DFT results

Sr2ZnPtO6 (space group P21/c) | DFT-r2SCAN | volume 12.4 Å³ per atom
NiRuPt2 (space group Pmmm) | DFT-r2SCAN | volume 13.9 Å³ per atom
LaCu2Ge2 (space group P4/nmm) | DFT-r2SCAN | volume 18.1 Å³ per atom
Sr3Sc2O5Br2 (space group I4/mmm) | r²SCAN+rVV10 | volume 17.4 Å³ per atom
K2CuAsCl6 (space group C2) | r²SCAN+rVV10 | volume 24.8 Å³ per atom
C4H6ClCuN10 (space group P2/c) | r²SCAN+rVV10 | volume 11.2 Å³ per atom; vs lab value: volume = 11.74 Å³/atom (292 K, diffraction)
NbNiPd6 (space group Fmmm) | DFT-r2SCAN | volume 14.6 Å³ per atom
Ca6Au5P (space group Immm) | DFT-r2SCAN | volume 23.2 Å³ per atom
Y8Si3Te4S (space group R-3m) | r²SCAN+rVV10 | volume 26.6 Å³ per atom
Zr3Ni8Au (space group P3m1) | DFT-r2SCAN | volume 13.4 Å³ per atom
Na3Gd(CO3)3 (space group Ama2) | DFT-r2SCAN | volume 12.0 Å³ per atom; vs lab value: volume = 12.14 Å³/atom (293 K, diffraction)
Sr3Ir2Ge4 (space group C2/m) | DFT-r2SCAN | volume 23.1 Å³ per atom